{"compound": "Zr₄GaSiC₂", "space_group": "P6̄m2", "system": "-1.2% biaxial strain in the (10-10) plane", "method": "BEEF-vdW", "calculated energy band gap [eV]": 0.00}
{"compound": "In₅AlP₅Sb", "space_group": "Pmm2", "system": "+2% uniaxial strain along [100]", "method": "DFT-HSE06", "calculated energy band gap [eV]": 0.87}
{"compound": "Zr₂PtNiSi₄", "space_group": "Cmc2₁", "system": "Cmc21 order with 100% unlike pairs", "method": "revTPSS", "calculated energy band gap [eV]": 0.00}
{"compound": "PbSnTeSe", "space_group": "Pmm2", "system": "-1.5% uniaxial strain along [100], other dimensions held", "method": "CAM-B3LYP", "calculated energy band gap [eV]": 2.64}
{"compound": "cubic barium silicide", "method": "GW (G₀W₀@r²SCAN)", "remark": "doubtful", "calculated energy band gap [eV]": 0.36, "experiment": "BaSi2 (Pnma): band gap 1.24 eV (diffuse reflectance)"}
{"compound": "Ag2NiCuAl6", "space_group": "Amm2", "system": "on the lattice of Ru2NiCuAl6", "method": "DFT-PBEsol", "calculated energy band gap [eV]": 0.00}
{"compound": "La3RuSn", "space_group": "Pm-3m", "system": "at 1 GPa", "method": "DFT-r2SCAN", "calculated energy band gap [eV]": 0.00}
{"compound": "MgPb₃S₂SeTe", "space_group": "I4mm", "method": "DFT-HSE06", "calculated energy band gap [eV]": 1.09}
{"compound": "C₁₄H₁₂O₈S₄", "space_group": "P1̄", "system": "at 3 GPa", "method": "HSE06+D3(BJ)", "calculated energy band gap [eV]": 1.47}
{"compound": "Ti₅Al₁₁", "space_group": "P4mm", "method": "DFT-HSE06", "calculated energy band gap [eV]": 0.00}
{"compound": "Zr3VMoC5", "space_group": "Cm", "method": "DFT-HSE06", "calculated energy band gap [eV]": 0.00}
{"compound": "BaAu", "space_group": "Pm-3m", "method": "DFT-r2SCAN", "calculated energy band gap [eV]": 0.00}
{"compound": "Mg₃WPd₁₂", "space_group": "P4/mmm", "method": "DFT-r2SCAN", "calculated energy band gap [eV]": 0.00}
{"compound": "Ca₂LaSbO₆", "space_group": "P2₁/c", "method": "DFT-HSE06", "calculated energy band gap [eV]": 5.30}
{"compound": "La2Ir3Pd4", "space_group": "Fmmm", "method": "DFT-HSE06", "calculated energy band gap [eV]": 0.00}
{"compound": "Ag₅Zn₄Al", "space_group": "P4/mmm", "method": "DFT-HSE06", "calculated energy band gap [eV]": 0.00}
{"compound": "CdP2", "space_group": "Pna21", "system": "+1% biaxial strain in the (100) plane", "method": "optB88-vdW", "calculated energy band gap [eV]": 1.52, "experiment": "unstrained CdP2 (P43212): band gap 2.02 eV (single crystal, 293 K)"}
{"compound": "CuGePSe", "space_group": "R3m", "system": "+0.75% biaxial strain in the (10-10) plane", "method": "DFT-HSE06", "calculated energy band gap [eV]": 0.00}
{"compound": "iodine(V) fluoride", "space_group": "Cmc2₁", "method": "HSE06+D3", "calculated energy band gap [eV]": 6.57}
{"compound": "ZnSnH₆", "space_group": "R3̄", "method": "DFT-HSE06", "calculated energy band gap [eV]": 0.00}
{"compound": "C₃H₆MoN₂O₆", "space_group": "P2₁/m", "system": "at 3 GPa", "method": "evGW0@r²SCAN", "calculated energy band gap [eV]": 5.86}
{"compound": "Rb₂GeClBr₅", "space_group": "I4mm", "system": "+0.8% biaxial strain in the (001) plane", "method": "DSH", "calculated energy band gap [eV]": 3.63}
{"compound": "CsNaZn₃O₄", "space_group": "Cm", "method": "DFT-r2SCAN", "calculated energy band gap [eV]": 1.99}
{"compound": "La2InGaC2O2", "space_group": "P3m1", "method": "DD-r²SCANH", "calculated energy band gap [eV]": 2.31}